MgSb2O6 [Pbcn]
functional: HSE06
heat of formation: -1.68 eV atom⁻¹
experimental value: MgSb2O6 (P42/mnm): formation enthalpy -1.996 eV per atom (at 298 K, from the Gibbs energy and entropy)

hexagonal TiCoSi [P-62m]
functional: r2SCAN
heat of formation: -0.74 eV atom⁻¹

orthorhombic TiPt3Cu2 [Cmmm]
functional: r2SCAN
heat of formation: -0.62 eV atom⁻¹

rhombohedral Mn3FeSi4 [R3]
functional: r2SCAN
heat of formation: -0.32 eV atom⁻¹